With SevenNet-l3i5 (machine-learned potential), we obtain for Ni2Cu7 (P-31m) a volume of 11.5 Å³ per atom. With r2SCAN-L, we obtain for Zr$_3$Au$_2$In (P4/mmm, No. 123) (uniaxially strained by +1% along [001]) a volume of 20.6 Å³ per atom. Calculations on CoPt$_3$ (P4/nmm, No. 129) with LDA yield a volume of 13.7 Å³ per atom. Measurements on CoPt3 (Pm-3m) find a volume of 14.06 Å³/atom (diffraction). With r²SCAN, we obtain for TaOsAgO6 (P312) (-2% biaxial strain in the (0001) plane) a volume of 12.4 Å³ per atom.